Relaxed structures from a DFT study of interstitial Mn in GaP (F-43m)

They can include metastable forms and reference structures, such as a clean host or a free molecule. Learned potentials proposed many of the starting structures, and made any amorphous part.

A periodic cell (Ga27MnP27, charge -2, atomic moments summing to 1.8 μB), relaxed in r2SCAN with forces of up to 0.12 eV/Å left:
55
Lattice="-8.178 0 8.178 0 8.178 8.178 -8.178 8.178 0" pbc="T T T"
Ga -0.1 0.124 0.087
Ga -2.731 0.017 2.728
Ga -2.734 5.473 2.743
P -4.093 4.072 4.097
P -6.814 6.819 4.084
P -9.539 9.569 4.098
Ga -10.788 5.427 5.381
Ga -8.167 8.202 5.45
Ga -5.451 5.451 5.451
Ga -10.931 10.877 5.481
Ga -8.164 13.625 5.602
P -6.809 4.075 6.812
P -9.52 6.821 6.793
P -4.081 6.817 6.814
P -12.296 9.466 6.775
P -6.799 9.562 6.801
P -9.56 12.231 6.835
Ga -10.976 2.832 8.148
Ga -13.617 10.862 8.147
Ga -8.169 5.465 8.17
Ga -10.929 8.138 8.159
Ga -5.446 8.2 8.168
Ga -8.185 10.884 8.191
Ga -10.882 13.622 8.164
Ga -5.586 13.636 8.18
P -9.548 4.123 9.542
P -12.302 6.788 9.528
P -6.788 6.819 9.523
P -9.532 9.471 9.539
P -4.093 9.571 9.536
P -12.211 12.212 9.475
P -15.002 9.605 9.589
P -6.829 12.232 9.566
P -9.557 14.993 9.556
Ga -5.378 5.423 10.792
Ga -8.157 8.133 10.934
Ga -13.63 8.187 10.89
Ga -10.873 10.874 10.878
Ga -5.474 10.874 10.935
Ga -8.162 13.626 10.881
Ga -8.164 2.823 10.962
P -9.469 12.214 12.213
P -14.883 12.348 12.222
P -12.195 14.938 12.195
P -9.516 6.782 12.316
P -12.251 9.538 12.252
P -6.77 9.461 12.301
Ga -10.89 8.184 13.627
Ga -13.622 10.906 13.619
Ga -8.143 10.862 13.617
Ga -13.64 16.173 13.651
Mn -13.858 13.637 13.848
P -12.245 12.372 14.874
P -9.596 9.612 14.996
P -15.148 15.128 15.168

A periodic cell (Ga64MnP64, charge +1, atomic moments summing to 3.7 μB), relaxed in r2SCAN:
129
Lattice="-10.904 0 10.904 0 10.904 10.904 -10.904 10.904 0" pbc="T T T"
Ga -8.172 8.166 0.008
Ga -2.726 0.001 2.726
Ga -10.898 8.176 2.725
Ga -8.174 10.895 2.736
Ga -10.905 13.627 2.735
P -4.083 4.079 4.083
P -6.825 6.821 4.08
P -9.542 9.538 4.094
P -12.267 12.264 4.09
Ga -5.405 5.502 5.399
Ga -13.63 8.176 5.458
Ga -8.176 8.183 5.452
Ga -10.903 10.904 5.455
Ga -5.452 10.903 5.453
Ga -13.622 13.629 5.451
Ga -8.177 13.626 5.454
Ga -10.903 16.35 5.452
P -6.764 4.106 6.793
P -9.553 6.817 6.805
P -4.083 6.818 6.823
P -12.264 9.537 6.816
P -6.815 9.538 6.815
P -14.975 12.247 6.804
P -9.54 12.264 6.816
P -12.267 14.988 6.816
Mn -8.171 2.704 8.197
Ga -8.188 5.504 8.175
Ga -16.348 8.165 8.185
Ga -10.905 8.183 8.181
Ga -5.452 8.183 8.176
Ga -13.62 10.895 8.184
Ga -8.178 10.903 8.178
Ga -2.733 10.9 8.176
Ga -16.257 13.636 8.173
Ga -10.903 13.627 8.179
Ga -5.453 13.626 8.177
Ga -13.622 16.354 8.177
Ga -8.178 16.351 8.179
Ga -10.908 19.071 8.174
P -12.277 6.821 9.533
P -6.808 6.815 9.548
P -14.992 9.537 9.54
P -9.54 9.538 9.541
P -4.09 9.538 9.541
P -17.722 12.236 9.533
P -12.266 12.264 9.543
P -6.816 12.265 9.54
P -9.54 14.988 9.541
P -12.267 17.715 9.538
P -9.572 4.112 9.598
P -14.977 15.003 9.559
Ga -13.633 8.179 10.912
Ga -8.18 8.183 10.904
Ga -2.725 8.175 10.899
Ga -16.325 10.883 10.938
Ga -10.903 10.902 10.904
Ga -5.454 10.903 10.902
Ga -13.619 13.624 10.912
Ga -8.178 13.627 10.903
Ga -2.733 13.627 10.904
Ga -5.452 16.35 10.904
Ga -16.35 16.36 10.911
Ga -10.901 16.355 10.9
Ga -10.909 21.799 10.91
Ga -10.96 5.503 10.958
Ga -19.09 13.641 11
P -12.274 4.075 12.274
P -14.996 6.811 12.266
P -9.533 6.82 12.276
P -17.722 9.537 12.27
P -12.267 9.542 12.267
P -6.815 9.538 12.266
P -20.455 12.248 12.282
P -14.986 12.271 12.275
P -9.542 12.264 12.268
P -4.09 12.263 12.267
P -17.702 15.002 12.284
P -12.261 14.993 12.264
P -6.815 14.989 12.268
P -14.987 17.721 12.272
P -9.539 17.712 12.267
P -12.271 20.437 12.271
Ga -13.63 5.457 13.629
Ga -16.35 8.179 13.628
Ga -10.912 8.179 13.631
Ga -5.456 8.175 13.63
Ga -13.632 10.898 13.63
Ga -8.181 10.899 13.623
Ga -16.348 13.623 13.642
Ga -10.907 13.626 13.621
Ga -5.451 13.629 13.623
Ga -13.63 16.348 13.63
Ga -19.083 16.354 13.639
Ga -8.176 16.353 13.622
P -12.265 6.811 14.996
P -14.994 9.541 14.994
P -9.538 9.537 14.992
P -17.718 12.263 14.993
P -12.278 12.276 14.982
P -6.807 12.254 14.987
P -20.443 14.988 14.993
P -14.996 14.995 14.999
P -9.554 15.001 14.986
P -17.721 17.715 14.993
P -12.273 17.724 14.986
P -14.989 20.437 14.989
Ga -13.63 8.178 16.349
Ga -10.949 10.878 16.312
Ga -8.177 13.641 16.29
Ga -10.913 16.363 16.347
Ga -16.349 21.799 16.35
Ga -13.64 13.626 16.352
Ga -16.361 16.355 16.36
Ga -19.087 19.07 16.352
P -12.27 9.537 17.723
P -9.54 12.209 17.718
P -14.991 12.264 17.719
P -17.719 14.988 17.72
P -12.275 15.003 17.705
P -20.445 17.713 17.719
P -14.992 17.713 17.721
P -17.697 20.413 17.7
Ga -10.968 13.646 19.081
Ga -13.638 16.354 19.084
Ga -19.084 21.677 19.076
P -14.992 14.988 20.444
P -17.718 17.712 20.447
P -12.271 12.256 20.451
P -20.462 20.415 20.464

A periodic cell (Ga64MnP64, charge -1, atomic moments summing to 2.5 μB), relaxed in r2SCAN with forces of up to 0.11 eV/Å left:
129
Lattice="-10.904 0 10.904 0 10.904 10.904 -10.904 10.904 0" pbc="T T T"
Ga -0.01 0.011 0.002
Ga -8.198 8.168 0.042
Ga -2.726 -0.001 2.726
P -4.089 4.094 4.088
P -6.814 6.816 4.084
P -9.54 9.539 4.087
P -12.264 12.269 4.09
Ga -5.45 0.012 5.442
Ga -5.452 5.457 5.454
Ga -8.176 8.178 5.451
Ga -10.903 10.902 5.453
Ga -13.629 13.632 5.456
P -6.814 4.086 6.815
P -9.541 6.814 6.814
P -4.083 6.817 6.816
P -12.269 9.54 6.817
P -6.813 9.543 6.814
P -14.994 12.268 6.818
P -9.54 12.268 6.815
P -12.267 14.997 6.819
Ga -8.168 0.035 8.187
Ga -8.177 5.452 8.178
Ga -16.32 8.168 8.16
Ga -10.904 8.178 8.179
Ga -5.45 8.178 8.178
Ga -13.634 10.904 8.183
Ga -8.177 10.906 8.178
Ga -16.355 13.627 8.184
Ga -10.905 13.632 8.18
Ga -8.184 16.296 8.172
Ga -13.627 16.357 8.185
Ga -10.934 19.058 8.2
P -9.539 4.087 9.54
P -12.271 6.816 9.541
P -6.813 6.814 9.542
P -14.995 9.541 9.538
P -9.541 9.543 9.543
P -4.084 9.539 9.541
P -12.267 12.268 9.536
P -6.814 12.27 9.541
P -14.993 14.994 9.542
P -9.549 14.984 9.546
P -17.709 12.269 9.55
P -12.272 17.711 9.557
Ga -16.363 5.466 10.894
Ga -10.902 5.456 10.903
Ga -13.634 8.184 10.904
Ga -8.178 8.178 10.905
Ga -16.354 10.899 10.905
Ga -10.907 10.911 10.905
Ga -5.453 10.902 10.903
Ga -19.075 13.628 10.904
Ga -13.629 13.628 10.904
Ga -8.181 13.633 10.904
Ga -16.352 16.355 10.907
Ga -10.903 16.353 10.905
Ga -13.629 19.074 10.907
P -12.267 4.094 12.267
P -14.995 6.82 12.265
P -9.54 6.816 12.272
P -17.721 9.543 12.265
P -12.264 9.545 12.265
P -6.815 9.539 12.271
P -20.441 12.268 12.265
P -14.992 12.265 12.268
P -9.538 12.267 12.265
P -4.09 12.27 12.263
P -17.716 14.994 12.267
P -12.266 14.989 12.268
P -6.819 14.999 12.263
P -14.991 17.719 12.267
P -9.557 17.712 12.275
P -12.267 20.442 12.266
Ga -13.631 5.463 13.629
Ga -16.356 8.185 13.625
Ga -10.902 8.186 13.635
Ga -19.077 10.903 13.627
Ga -13.628 10.904 13.631
Ga -8.184 10.903 13.633
Ga -21.802 13.633 13.63
Ga -16.355 13.629 13.631
Ga -10.903 13.628 13.631
Ga -5.458 13.636 13.626
Ga -19.075 16.356 13.632
Ga -13.629 16.354 13.63
Ga -8.183 16.357 13.627
Ga -16.351 19.075 13.629
Ga -10.909 19.076 13.63
P -12.269 6.823 14.991
P -14.995 9.545 14.996
P -9.534 9.539 14.998
P -17.724 12.268 14.993
P -12.263 12.264 14.997
P -6.821 12.273 14.99
P -20.441 14.997 14.993
P -14.99 14.991 14.993
P -9.541 14.995 14.995
P -17.701 17.711 14.985
P -12.268 17.722 14.993
P -14.994 20.442 14.994
Ga -19.06 19.059 16.319
Ga -10.909 5.461 16.351
Ga -13.624 8.187 16.359
Ga -16.355 10.911 16.353
Ga -10.899 10.896 16.36
Ga -19.079 13.633 16.354
Ga -13.629 13.628 16.356
Ga -8.184 13.627 16.358
Ga -16.355 16.354 16.356
Ga -10.907 16.357 16.351
Ga -13.63 19.077 16.353
P -12.258 9.538 17.727
P -14.993 12.266 17.721
P -9.542 12.264 17.718
P -17.713 14.984 17.711
P -12.264 14.995 17.717
P -20.444 17.704 17.713
P -14.986 17.714 17.706
P -17.701 20.464 17.703
Ga -13.626 10.901 19.075
Ga -16.355 13.633 19.077
Ga -10.902 13.628 19.076
Ga -13.632 16.356 19.076
Mn -19.091 19.036 19.073
P -12.269 12.271 20.438
P -14.996 14.999 20.439
P -17.738 17.722 20.433
P -20.457 20.465 20.465
Ga -13.632 13.636 21.801

A periodic cell (Ga64MnP64, atomic moments summing to 3 μB), relaxed in r2SCAN with forces of up to 0.20 eV/Å left:
129
Lattice="-10.904 0 10.904 0 10.904 10.904 -10.904 10.904 0" pbc="T T T"
Ga -8.221 8.184 0.063
Ga -2.725 0.002 2.724
Ga -5.452 2.738 2.716
Ga -0.001 2.737 2.735
Ga -10.908 8.18 2.728
Ga -5.453 8.179 2.73
Ga -8.177 10.901 2.727
P -4.088 4.094 4.089
P -6.816 6.811 4.088
P -9.539 9.539 4.089
P -12.265 12.27 4.091
Ga -5.415 0.071 5.414
Ga -13.628 8.18 5.449
Ga -8.18 13.624 5.447
Ga -2.714 2.74 5.452
Ga -5.455 5.451 5.455
Ga -8.177 8.175 5.453
Ga -2.73 8.179 5.453
Ga -10.905 10.9 5.452
Ga -5.454 10.906 5.453
P -6.817 4.083 6.817
P -9.541 6.813 6.816
P -4.088 6.811 6.816
P -12.267 9.538 6.818
P -6.815 9.54 6.815
P -14.975 12.287 6.825
P -9.542 12.264 6.814
P -12.257 15.005 6.82
Ga -16.3 8.187 8.136
Ga -8.179 5.449 8.178
Ga -10.904 8.175 8.18
Ga -5.453 8.175 8.178
Ga -0.064 8.182 8.222
Ga -13.63 10.901 8.18
Ga -8.178 10.902 8.179
Ga -2.727 10.9 8.176
Ga -16.362 13.628 8.184
Ga -10.91 13.623 8.176
Ga -5.447 13.624 8.18
Ga -8.18 16.248 8.179
Ga -13.636 16.348 8.182
P -9.539 4.083 9.54
P -12.269 6.811 9.541
P -6.816 6.812 9.541
P -14.994 9.539 9.541
P -9.542 9.539 9.542
P -4.089 9.539 9.54
P -17.724 12.246 9.536
P -12.27 12.263 9.539
P -6.814 12.263 9.543
P -14.999 14.988 9.546
P -9.556 14.965 9.557
P -12.285 17.699 9.562
Ga -10.934 0.065 10.932
Ga -13.64 2.739 10.904
Ga -16.348 5.463 10.913
Ga -10.902 5.45 10.902
Ga -13.628 8.18 10.904
Ga -8.18 8.175 10.904
Ga -2.729 8.18 10.909
Ga -16.36 10.897 10.902
Ga -10.903 10.906 10.903
Ga -5.452 10.9 10.906
Ga -19.076 13.627 10.899
Ga -13.633 13.624 10.903
Ga -8.176 13.622 10.911
Ga -10.909 16.344 10.909
Ga -16.353 16.36 10.907
P -12.268 4.095 12.268
P -14.988 6.826 12.272
P -9.54 6.811 12.269
P -17.719 9.539 12.269
P -12.263 9.542 12.264
P -6.818 9.538 12.268
P -20.435 12.284 12.282
P -14.995 12.259 12.267
P -9.54 12.262 12.27
P -4.091 12.271 12.265
P -17.714 14.989 12.262
P -12.27 14.983 12.27
P -6.82 15.002 12.26
P -14.989 17.723 12.272
P -9.56 17.7 12.284
P -12.264 20.452 12.264
Ga -13.631 5.458 13.631
Ga -10.903 8.18 13.627
Ga -5.449 8.18 13.628
Ga -13.631 10.898 13.63
Ga -8.181 10.9 13.631
Ga -16.358 13.624 13.629
Ga -10.904 13.624 13.633
Ga -19.078 16.349 13.625
Ga -8.181 16.348 13.636
Ga -13.63 16.352 13.631
P -12.272 6.827 14.988
P -14.997 9.542 14.998
P -9.54 9.538 14.996
P -17.722 12.262 14.992
P -12.267 12.258 14.995
P -6.825 12.286 14.977
P -20.44 15.002 15
P -14.99 14.983 14.991
P -9.546 14.989 14.999
P -17.701 17.702 14.98
P -12.271 17.723 14.989
P -14.992 20.452 14.993
Ga -10.912 5.466 16.345
Ga -8.132 8.187 16.302
Ga -10.901 10.898 16.36
Ga -13.628 13.624 16.358
Ga -8.184 13.627 16.362
Ga -16.352 16.345 16.352
Ga -10.907 16.36 16.353
P -17.64 20.464 17.642
P -12.267 9.539 17.72
P -9.535 12.245 17.727
P -14.992 12.262 17.722
P -17.706 14.968 17.706
P -12.262 14.989 17.714
P -20.427 17.707 17.746
P -14.979 17.703 17.701
Ga -10.899 13.627 19.076
Ga -13.625 16.35 19.079
Mn -19.078 19.079 19.081
Ga -19.076 21.776 19.079
P -12.283 12.285 20.435
P -15.001 15.003 20.44
P -17.746 17.709 20.424
P -20.516 20.451 20.516

A periodic cell (Ga64MnP64, charge +2, atomic moments summing to 4.4 μB), relaxed in r2SCAN:
129
Lattice="-10.904 0 10.904 0 10.904 10.904 -10.904 10.904 0" pbc="T T T"
Ga -2.725 2.725 0.006
Ga -0.062 0.064 0.062
Ga -5.389 5.393 0.062
Ga -8.176 8.179 0.112
Ga -2.725 0.006 2.726
Ga -5.446 2.725 2.727
Ga -0.005 2.725 2.726
Ga -8.173 5.448 2.741
Ga -2.725 5.446 2.726
Ga -10.906 8.182 2.742
Ga -5.447 8.174 2.743
Ga -8.181 10.907 2.742
P -4.087 4.087 4.088
P -6.814 6.814 4.093
P -9.539 9.54 4.093
P -12.267 12.267 4.089
Ga -5.39 0.064 5.39
Ga -8.174 2.743 5.448
Ga -2.726 2.725 5.447
Ga -0.061 5.393 5.389
Ga -13.614 8.182 5.449
Ga -2.742 8.174 5.448
Ga -8.183 13.615 5.449
Ga -10.903 5.453 5.453
Ga -5.451 5.451 5.452
Ga -8.177 8.178 5.458
Ga -10.904 10.904 5.451
Ga -5.452 10.904 5.453
P -6.814 4.092 6.816
P -9.542 6.813 6.814
P -4.092 6.814 6.815
P -12.262 9.54 6.816
P -6.812 9.543 6.813
P -14.986 12.272 6.827
P -9.54 12.262 6.815
P -12.272 14.986 6.824
Ga -8.178 0.116 8.178
Ga -10.907 2.743 8.181
Ga -5.447 2.742 8.175
Ga -13.615 5.449 8.182
Ga -2.74 5.449 8.174
Ga -8.178 5.457 8.178
Ga -16.244 8.179 8.179
Ga -10.898 8.178 8.179
Ga -5.457 8.178 8.177
Ga -0.111 8.18 8.176
Ga -13.613 10.907 8.174
Ga -8.178 10.899 8.178
Ga -2.741 10.907 8.181
Ga -10.906 13.615 8.173
Ga -5.449 13.615 8.183
Ga -8.177 16.248 8.178
P -9.54 4.092 9.541
P -12.262 6.814 9.541
P -6.813 6.813 9.542
P -9.543 9.543 9.543
P -4.092 9.54 9.54
P -12.268 12.269 9.544
P -6.814 12.262 9.541
P -14.99 14.991 9.545
P -14.972 9.555 9.557
P -17.702 12.286 9.557
P -9.553 14.973 9.554
P -12.284 17.705 9.554
Ga -8.18 2.742 10.908
Ga -10.904 5.45 10.905
Ga -5.452 5.454 10.903
Ga -13.613 8.174 10.908
Ga -8.178 8.178 10.898
Ga -2.74 8.182 10.907
Ga -16.351 10.908 10.909
Ga -10.903 10.904 10.903
Ga -5.45 10.904 10.904
Ga -13.628 13.631 10.907
Ga -8.172 13.615 10.907
Ga -10.904 16.354 10.905
P -12.267 4.087 12.268
P -14.985 6.825 12.274
P -9.54 6.814 12.263
P -12.268 9.545 12.268
P -6.815 9.54 12.262
P -17.702 9.555 12.288
P -20.432 12.272 12.273
P -14.993 12.268 12.266
P -9.544 12.269 12.268
P -4.088 12.267 12.268
P -17.714 14.992 12.269
P -12.264 14.997 12.264
P -6.823 14.986 12.274
P -14.991 17.715 12.268
P -9.553 17.704 12.287
P -12.272 20.434 12.273
Ga -8.182 5.449 13.615
Ga -10.907 8.174 13.613
Ga -5.448 8.182 13.614
Ga -13.629 10.908 13.629
Ga -8.174 10.907 13.613
Ga -16.352 13.632 13.631
Ga -10.907 13.632 13.628
Ga -13.63 16.354 13.63
P -12.273 6.826 14.986
P -14.99 9.545 14.991
P -9.557 9.556 14.972
P -17.715 12.269 14.992
P -12.266 12.268 14.993
P -6.827 12.272 14.986
P -20.435 14.986 14.987
P -14.995 14.997 14.996
P -9.545 14.992 14.991
P -17.705 17.704 14.974
P -12.268 17.715 14.992
P -14.987 20.434 14.987
Ga -8.179 8.18 16.243
Ga -10.909 10.909 16.35
Ga -13.631 13.632 16.353
Ga -16.354 16.354 16.354
P -12.286 9.556 17.702
P -14.992 12.269 17.716
P -9.557 12.286 17.702
P -17.705 14.973 17.706
P -12.269 14.992 17.715
P -20.468 17.693 17.694
P -14.973 17.704 17.706
P -17.694 20.468 17.695
Mn -19.082 19.09 19.082
P -12.272 12.273 20.432
P -14.986 14.986 20.436
P -17.693 17.693 20.47
P -20.468 20.469 20.47

A periodic cell (Ga27MnP27, charge -1, atomic moments summing to 2.2 μB), relaxed in r2SCAN with forces of up to 0.16 eV/Å left:
55
Lattice="-8.178 0 8.178 0 8.178 8.178 -8.178 8.178 0" pbc="T T T"
Ga -0.018 2.716 2.717
Ga -2.744 5.442 2.712
Ga -5.467 8.17 2.711
P -4.106 4.07 4.073
P -6.834 6.793 4.053
P -9.556 9.53 4.078
Ga -2.76 2.696 5.435
Ga -5.453 5.457 5.433
Ga -8.18 8.167 5.425
Ga -2.733 8.168 5.448
Ga -5.465 10.894 5.438
P -9.511 12.244 6.658
P -6.827 4.089 6.799
P -9.556 6.817 6.796
P -4.064 6.78 6.819
P -12.301 9.525 6.813
P -6.817 9.518 6.796
Ga -13.574 5.446 8.15
Ga -8.213 0.069 8.184
Ga -5.458 2.739 8.173
Ga -8.193 5.456 8.161
Ga -10.914 8.176 8.166
Ga -5.442 8.162 8.152
Ga -8.205 10.849 8.161
Ga -2.745 10.899 8.165
Ga -10.869 13.589 8.209
Mn -8.417 13.294 8.397
P -9.552 4.081 9.525
P -12.267 6.822 9.526
P -6.824 6.816 9.523
P -9.565 9.531 9.518
P -4.103 9.534 9.529
P -14.988 9.555 9.53
P -12.28 12.278 9.531
P -6.712 12.267 9.491
P -9.561 15.134 9.546
Ga -5.468 5.441 10.879
Ga -8.202 8.184 10.869
Ga -2.78 8.174 10.928
Ga -10.915 10.912 10.882
Ga -5.468 10.886 10.893
Ga -8.235 13.625 10.869
P -9.558 6.83 12.23
P -14.985 12.256 12.231
P -9.569 12.289 12.245
P -12.274 9.529 12.255
P -6.848 9.536 12.252
P -12.318 14.978 12.278
Ga -8.192 5.435 13.527
Ga -5.515 8.164 13.641
Ga -8.202 10.929 13.595
Ga -10.918 13.629 13.612
P -9.553 9.565 14.957
P -12.264 12.26 14.958
P -15.055 14.965 15.013

A periodic cell (Ga27MnP27, atomic moments summing to 2.8 μB), relaxed in r2SCAN with forces of up to 0.14 eV/Å left:
55
Lattice="-8.178 0 8.178 0 8.178 8.178 -8.178 8.178 0" pbc="T T T"
Ga -2.73 5.462 2.731
P -4.073 4.045 4.068
P -6.918 6.808 4.077
P -9.546 9.543 4.075
Mn -4.96 7.643 4.973
Ga -8.169 2.724 5.445
Ga -5.456 5.326 5.438
Ga -13.622 8.177 5.446
Ga -8.22 8.176 5.441
Ga -10.9 10.888 5.442
P -6.823 4.074 6.823
P -9.546 6.81 6.815
P -12.261 9.535 6.812
P -6.78 9.518 6.777
P -9.523 12.246 6.793
P -4.074 6.815 6.92
Ga -10.906 2.735 8.181
Ga -5.445 2.726 8.169
Ga -8.177 5.462 8.176
Ga -10.902 8.17 8.169
Ga -5.446 8.176 8.216
Ga -8.151 10.887 8.15
Ga -10.866 13.598 8.176
P -9.541 4.098 9.542
P -12.261 6.813 9.523
P -6.813 6.809 9.547
P -9.514 9.521 9.515
P -4.076 9.539 9.541
P -15.005 9.561 9.524
P -6.792 12.245 9.523
P -12.257 12.257 9.528
P -9.524 14.981 9.528
Ga -13.64 8.203 10.809
Ga -8.18 2.736 10.905
Ga -8.165 8.17 10.9
Ga -10.855 10.91 10.855
Ga -5.441 10.883 10.894
Ga -13.617 13.624 10.892
Ga -8.177 13.594 10.864
Ga -10.893 16.343 10.891
P -12.234 9.633 12.247
P -9.516 6.812 12.26
P -6.809 9.534 12.263
P -14.992 12.277 12.257
P -9.528 12.257 12.261
P -12.259 14.986 12.261
Ga -10.799 8.201 13.644
Ga -13.609 10.948 13.609
Ga -16.344 13.63 13.624
Ga -10.892 13.626 13.618
P -9.519 9.562 15.009
P -12.254 12.278 14.993
P -14.985 14.992 14.989
Ga -13.622 13.63 16.346
Ga -16.35 16.353 16.351

A periodic cell (Ga27MnP27, charge +1, atomic moments summing to 3.6 μB), relaxed in r2SCAN with forces of up to 0.16 eV/Å left:
55
Lattice="-8.178 0 8.178 0 8.178 8.178 -8.178 8.178 0" pbc="T T T"
Ga -0.038 0.05 0.047
Ga -2.701 2.718 0.024
Ga -5.449 5.459 0.059
Ga -2.679 0.047 2.686
Ga -5.446 2.722 2.727
Ga -8.165 5.447 2.725
Ga -2.731 5.443 2.726
Ga -5.452 8.159 2.722
P -4.088 4.081 4.087
P -6.81 6.804 4.088
P -9.526 9.546 4.1
Ga -5.452 0.048 5.446
Ga -2.732 2.725 5.448
Ga -5.448 5.445 5.448
Ga -10.829 5.452 5.44
Ga -8.175 8.161 5.445
Ga -5.442 10.776 5.449
Ga -8.174 2.726 5.452
Ga -0.074 5.472 5.457
Ga -2.724 8.164 5.452
P -6.81 4.081 6.808
P -9.534 6.813 6.821
P -4.087 6.805 6.81
P -12.26 9.534 6.818
P -6.827 9.509 6.825
P -9.542 12.251 6.815
Ga -5.451 2.726 8.168
Ga -8.173 5.439 8.165
Ga -2.728 5.446 8.166
Ga -10.898 8.177 8.174
Ga -5.447 8.164 8.171
Ga -8.173 10.899 8.174
P -9.536 4.096 9.542
P -12.251 6.816 9.539
P -6.829 6.816 9.525
P -9.536 9.538 9.534
P -4.095 9.538 9.529
P -6.813 12.249 9.544
P -12.256 12.251 9.531
P -9.539 14.973 9.54
P -14.974 9.545 9.551
Ga -5.446 5.462 10.821
Ga -8.19 2.724 10.885
Ga -8.177 8.178 10.897
Ga -10.9 10.895 10.898
P -9.547 6.82 12.246
P -12.247 9.506 12.246
P -9.528 12.249 12.25
P -12.23 15.003 12.228
P -6.824 9.541 12.257
P -14.969 12.233 12.285
Mn -13.638 13.614 13.628
P -9.547 9.542 14.983
P -12.274 12.217 14.968
P -15.03 15.014 15.027

A periodic cell (Ga27MnP27, charge +2, net moment 5 μB), relaxed in HSE06:
55
Lattice="-8.178 0 8.178 0 8.178 8.178 -8.178 8.178 0" pbc="T T T"
Ga -0.068 0.068 0.069
Ga -2.683 2.683 0.069
Ga -5.463 5.464 0.128
Ga -2.684 0.066 2.685
Ga -0.067 2.683 2.684
Ga -5.46 2.748 2.75
Ga -8.178 5.468 2.753
Ga -2.75 5.456 2.752
Ga -5.469 8.174 2.753
P -4.105 4.101 4.107
P -6.822 6.819 4.11
P -9.55 9.547 4.126
Ga -5.466 0.134 5.466
Ga -8.181 2.748 5.471
Ga -2.748 2.748 5.461
Ga -10.805 5.462 5.466
Ga -5.465 5.46 5.467
Ga -0.127 5.464 5.464
Ga -8.178 8.174 5.463
Ga -2.75 8.174 5.47
Ga -5.462 10.808 5.464
P -6.824 4.1 6.826
P -9.54 6.839 6.848
P -4.106 6.821 6.824
P -6.837 9.535 6.84
P -9.567 12.26 6.846
P -12.259 9.567 6.85
Ga -5.47 2.748 8.181
Ga -8.178 5.456 8.179
Ga -2.751 5.468 8.179
Ga -10.908 8.195 8.2
Ga -5.461 8.174 8.179
Ga -8.189 10.91 8.192
P -6.847 6.84 9.541
P -12.262 12.26 9.539
P -9.553 4.121 9.555
P -12.259 6.841 9.571
P -14.982 9.547 9.557
P -4.124 9.547 9.553
P -9.555 9.562 9.555
P -6.843 12.26 9.57
P -9.552 14.979 9.556
Ga -5.465 5.463 10.803
Ga -8.199 8.198 10.907
Ga -10.917 10.912 10.918
P -9.567 6.843 12.26
P -12.266 9.532 12.268
P -6.849 9.567 12.26
P -15.035 12.243 12.252
P -9.538 12.26 12.265
P -12.251 15.028 12.254
Mn -13.645 13.654 13.644
P -9.555 9.547 14.984
P -12.249 12.243 15.039
P -15.034 15.029 15.037

A periodic cell (Ga27MnP27, charge +1, net moment 4 μB), relaxed in HSE06 with forces of up to 0.11 eV/Å left:
55
Lattice="-8.178 0 8.178 0 8.178 8.178 -8.178 8.178 0" pbc="T T T"
Ga -5.434 8.17 2.743
Ga -2.778 5.504 2.769
Ga -8.186 10.917 2.807
P -4.09 4.069 4.089
P -6.829 6.819 4.075
P -9.544 9.521 4.094
Ga -5.411 5.503 5.4
Ga -2.758 8.159 5.412
Ga -8.173 8.177 5.458
Ga -10.892 10.899 5.453
Ga -5.455 10.895 5.459
Ga -8.178 13.612 5.45
P -6.759 4.107 6.782
P -9.547 6.812 6.804
P -4.078 6.815 6.823
P -12.251 9.521 6.8
P -6.813 9.534 6.815
P -9.536 12.257 6.814
Mn -8.166 2.707 8.195
Ga -8.179 5.5 8.172
Ga -10.893 8.178 8.177
Ga -5.455 8.177 8.172
Ga -13.537 10.91 8.165
Ga -8.175 10.897 8.173
Ga -2.779 10.914 8.176
Ga -10.898 13.614 8.171
Ga -5.448 13.61 8.179
Ga -8.175 16.229 8.169
P -12.277 6.822 9.524
P -6.806 6.814 9.545
P -14.997 9.512 9.522
P -9.533 9.534 9.536
P -4.09 9.525 9.54
P -6.813 12.254 9.535
P -9.573 4.119 9.593
P -12.251 12.269 9.554
P -9.55 14.96 9.553
Ga -5.446 5.452 10.9
Ga -8.175 8.179 10.896
Ga -10.891 10.892 10.895
Ga -5.452 10.898 10.891
Ga -8.17 13.61 10.899
Ga -10.9 16.35 10.898
P -9.524 6.814 12.27
P -6.802 9.528 12.258
P -12.269 9.554 12.261
P -14.972 12.271 12.272
P -9.548 12.266 12.259
P -12.261 14.99 12.261
Ga -8.173 10.908 13.565
Ga -10.902 13.629 13.622
Ga -13.625 16.347 13.624
P -9.535 9.478 14.99
P -12.264 12.269 14.977
P -14.971 14.958 14.973

A periodic cell (Ga27MnP27, net moment 3 μB), relaxed in HSE06 with forces of up to 0.12 eV/Å left:
55
Lattice="-8.178 0 8.178 0 8.178 8.178 -8.178 8.178 0" pbc="T T T"
Ga -5.493 5.45 0.046
Ga -2.675 0.072 2.675
Ga -5.444 8.151 2.716
P -4.077 4.073 4.08
P -6.808 6.795 4.081
P -9.506 9.558 4.094
Ga -10.841 5.449 5.394
Ga -5.439 5.438 5.443
Ga -8.17 8.157 5.442
Ga -2.714 8.152 5.447
Ga -5.441 10.779 5.442
Ga -10.904 10.887 5.451
Ga -8.225 13.623 5.494
P -6.801 4.075 6.806
P -9.53 6.793 6.801
P -4.076 6.795 6.813
P -12.258 9.505 6.804
P -6.817 9.502 6.824
P -9.543 12.235 6.827
Ga -8.202 0.067 8.202
Ga -10.9 2.741 8.161
Ga -8.162 5.442 8.166
Ga -10.896 8.149 8.163
Ga -5.439 8.153 8.175
Ga -13.609 10.889 8.158
Ga -8.173 10.877 8.177
Ga -10.885 13.62 8.178
P -9.532 4.09 9.529
P -12.259 6.795 9.53
P -6.797 6.79 9.539
P -9.53 9.505 9.536
P -4.093 9.557 9.51
P -12.235 12.238 9.522
P -6.821 12.236 9.546
P -9.527 14.999 9.53
P -14.964 9.553 9.551
Ga -13.561 13.626 10.849
Ga -8.163 2.741 10.891
Ga -10.896 5.443 10.898
Ga -8.159 8.149 10.901
Ga -10.886 10.881 10.893
Ga -5.45 10.885 10.909
Ga -8.172 13.622 10.887
P -12.24 9.5 12.242
P -9.514 12.241 12.241
P -12.17 15.021 12.179
P -9.527 6.796 12.262
P -6.799 9.503 12.267
P -14.957 12.246 12.293
Ga -8.154 10.888 13.614
Mn -13.617 13.614 13.619
Ga -13.611 16.316 13.621
P -9.55 9.554 14.967
P -12.293 12.255 14.95
P -15.06 15.013 15.058
